Simulation summary

Mn4FeCo3Al4 (I4mm) by MACE-MPA-0 (machine-learned potential) -> G_H 93.75 GPa, modulus of elasticity (Hill average) 235.7 GPa, frequency of the highest optical mode at Γ in the computed cell 328.7 1/cm, ΔH_mix relative to MnFeAl (P4/nmm) and MnCoAl (P4/nmm) -11.49 meV/atom, polycrystalline Poisson's ratio ν (Hill average) 0.257, longitudinal wave velocity of the polycrystalline aggregate 6.565 km/s
ordered Al0.5Ga1.5Se3 (Cm) by HSE06 -> formation energy per atom -0.78 eV per atom
minium (lead(II,IV) oxide), substitutional Al on the Pb site (Al_Pb) (3-fold site), 1 in 12 by TM (remark: doubtful: it includes the strain energy of another functional's geometry) -> substitutional energy -3.04 eV
TaMo7 (P4/mmm), neutral Mo-on-Ta antisite, 32-atom cell, Ta-rich by PET-MAD-S 1.6 (machine-learned potential) -> defect formation enthalpy ΔH_f 0.54 eV
TiSn2S6 (R-3) by r2SCAN+D3(BJ) -> mean atomic volume 22.0 Å³ per atom
YbMn2Ge2 (I4/mmm) by PET-OMat-S (machine-learned potential) -> mean atomic volume 16.4 Å³ per atom [experiment: volume = 17.89 Å³/atom (diffraction)]
orthorhombic lanthanum vanadite, substitutional H on the O site (H_O) (5-fold site), 1 in 24 by PBEsol (remark: not the ground state) -> unit cell dimension a 5.487 Å, length of lattice vector b 7.790 Å, c-axis length 5.489 Å, average bond length at the dopant site (2 nearest neighbors) 1.927 Å, relative variation of the volume per atom 0.067 %
ZrBrCl, neutral Br-on-Cl antisite in a sheet, 36-atom cell, from the pure elements by SG4 (remark: doubtful: it includes the strain energy of another functional's geometry) -> defect formation enthalpy ΔH_f 0.32 eV
Pb3TeO4I2 (Amm2), (010) surface, 8.6 Å film by HISS+SOC -> computed E_g (direct) 2.119 eV
Ca3GaN (Pm-3m) by PBEsol -> D(E) averaged from about 0.4 eV below to about 0.4 eV above E_F 0.703 states/eV per atom
CrIr3 (Pm-3m) by rMGGAC -> D(E) averaged from about 0.4 eV below to about 0.4 eV above E_F 0.703 states/eV per atom, spin polarization ratio near the Fermi energy 34.22 %, highest spin moment of any atom 2.615 μB
CrPd4, (001) slab, about 8 Å thick, with Ta for the outermost Cr by TM -> D(E) averaged from about 0.2 eV below to about 0.2 eV above E_F 0.810 states/eV per atom, spin polarization ratio near the Fermi energy 4.92 %, highest spin moment of any atom 3.285 μB
dolerophanite (Cu2SO5), substitutional P on the O site (P_O) (site 3 of 4), 1 in 20 by HSE06 -> computed largest energy gap near the Fermi level 1.964 eV, computed electronic gap between occupied and empty levels 1.964 eV, total magnetization of the cell 5 μB, highest spin moment of any atom 0.774 μB
Ti2RhSi2 (P4/mbm), neutral antisite Si on the Rh sublattice (Si_Rh), 30-atom cell by r2SCAN -> D(E) averaged from about 0.4 eV below to about 0.4 eV above E_F 0.603 states/eV per atom
Y2BiSbO8 (Cmmm) by r2SCAN+rVV10 -> orientationally averaged effective hole mass (harmonic average) 2.011 m₀
Rb2KYF6 (P21/c), neutral Y-site vacancy (V_Y), 40-atom cell, from the pure elements by PBEsol -> defect formation enthalpy ΔH_f 18.53 eV